V2CdO6 (Amm2, no. 38) / DFT-LDA (remark: doubtful) / harmonic mean of the directional hole effective masses 1.951 m_e
NbHfC (Fmmm, no. 69) / PET-OMat-S (machine-learned potential) / atomic volume 14 Å^3/atom
Ga2AlP2As (I-4m2), at 2 GPa / GGA-PBEsol / frequency of the lowest Γ-point optical mode (negative values denote imaginary frequencies) 80.92 cm^-1 / isotropic average of the lattice thermal conductivity tensor at room temperature 29.64 W/m-K / basal-plane (⊥ c) lattice thermal conductivity at room temperature 32.45 W/m-K / isotropic average of the lattice thermal conductivity tensor at room temperature in the absence of isotopic disorder 30.10 W/m-K
NiCo4 (Immm, no. 71), +1.2% (100) biaxial strain / GGA-PBEsol / net magnetic moment μ 1.4 μ_B/atom
In5Ga2P5As2 (R3m), +1.5% biaxial strain in the (0001) plane / HSE / calculated minimum direct band gap 0.841 eV / strain energy per atom 5.073 meV/atom / mean in-plane normal stress in the tension-positive convention 2.128 GPa
Ga2LaMg (P4/mmm, no. 123) / MACE-MPA-0 (machine-learned potential) (remark: without LO-TO splitting) / highest-frequency Γ mode without LO–TO splitting 193 cm^-1
ZnLiKSe2 (I-4m2, no. 119) / SOGGA / harmonic mean of the directional hole effective masses 0.858 m_e / Voigt–Reuss–Hill shear modulus 16.33 GPa / E_Hill 41.35 GPa / c11 72.47 GPa / c12 9.58 GPa
ZnPb6STe6 (R3m, no. 160) / GGA-PBEsol (remark: without LO-TO splitting) / highest-frequency Γ mode without LO–TO splitting 188 cm^-1
PbZnAsSb (Cc, no. 9) / PET-MAD-S 1.6 (machine-learned potential) / frequency of the lowest Γ-point optical mode (negative values denote imaginary frequencies) 46.85 cm^-1
ordered Cd0.4Zn0.6O (Cm, no. 8), -1.2% uniaxial strain parallel to [100] / GGA-PBEsol / frequency of the lowest Γ-point optical mode (negative values denote imaginary frequencies) 52.51 cm^-1
MgZnS2 (R3m) / WC / E_f -1.1 eV atom⁻¹
Ca2BaS3 (Immm, no. 71) / HSE / calculated minimum direct band gap 3.001 eV
Si3Al5 (Cmmm) / GGA-PBEsol / E_f 0.1 eV atom⁻¹
ordered In0.8Al0.2As (I-4m2, no. 119) / B3LYP / calculated minimum direct band gap 0.942 eV
ScSrCsI6 (P312, no. 149) / M05 / calculated minimum direct band gap 4.704 eV
In2Ba3O6 (I4/mmm, no. 139), -1% uniaxial strain parallel to [110] / r²SCAN / frequency of the lowest Γ-point optical mode (negative values denote imaginary frequencies) 59.12 cm^-1 / direction-averaged optical dielectric constant 4.220 / orientationally averaged refractive index in the long-wavelength limit 2.054
C54 TiGe2 (Fddd, no. 70), -1.5% uniaxial strain parallel to [001] / HSE03 / frequency of the lowest Γ-point optical mode (negative values denote imaginary frequencies) 93.03 cm^-1
ZnBa2Ge (Amm2, no. 38) / GGA-PBEsol / atomic volume 32 Å^3/atom
TiO2 (Pna2_1, no. 33) / Buckingham (force field) / atomic volume 25 Å^3/atom [experiment: TiO2 (P42/mnm): volume = 10.41 Å³/atom (diffraction)]
SnZrO4 (I-4m2, no. 119), +1.6% (001) biaxial strain / GGA-PBEsol / atomic volume 14 Å^3/atom
stannite SnHgCu2Te4 / r²SCAN (remark: without LO-TO splitting) / highest-frequency Γ mode without LO–TO splitting 186 cm^-1
SrRa2S3 (Immm, no. 71) / SOGGA11 (remark: doubtful) / harmonic mean of the directional hole effective masses 0.839 m_e
L12 CuAu3, -4.5% strain along the [111] axis, no transverse cell relaxation / r²SCAN (remark: doubtful) / electronic density of states near the Fermi level (within about 0.2 eV) 0.271 states/eV per atom / mean Fermi velocity ⟨vF⟩ 9.586 10⁵ m/s
SiBr2Cl (C2/m, no. 12), under an applied pressure of 0.5 GPa / r²SCAN+D3(BJ) / atomic volume 31 Å^3/atom
Pt2CsFr3H4 (Amm2, no. 38) / DFT-LDA / calculated band gap 1.3 eV
GaInMg3O6 (R3m, no. 160) / r²SCAN (remark: doubtful) / harmonic mean of the directional hole effective masses 2.227 m_e
Ge2N2O (Cmc21), +1.6% biaxial strain in the (001) plane / GGA-PBEsol / static εr 8
Al6PtRu5 (C2/m, no. 12) / SG4 / atomic volume 13 Å^3/atom
TaNa2RbSe4 (I-42m, no. 121) / GGA-PBEsol (remark: without LO-TO splitting) / highest-frequency Γ mode without LO–TO splitting 271 cm^-1
VCaB4 (P6/mmm, no. 191), constrained to the CaNbB4 lattice / r²SCAN-L / calculated band gap 0.0 eV
Zn2MgBeS4 (P-42m, no. 111) / GGA-PBEsol / atomic volume 19 Å^3/atom
ZnMoZrHf (P4mm, no. 99) / r²SCAN / electronic density of states near the Fermi level (within about 0.2 eV) 0.849 states/eV per atom / mean Fermi velocity ⟨vF⟩ 3.890 10⁵ m/s / Drude plasma energy ħω_p averaged over directions 4.786 eV / intraband plasma energy for polarisation parallel to the basal plane 5.122 eV / Drude plasma frequency for light polarized along c 4.032 eV / ρ × λ (directional average) 9.819 10⁻¹⁶ Ω m²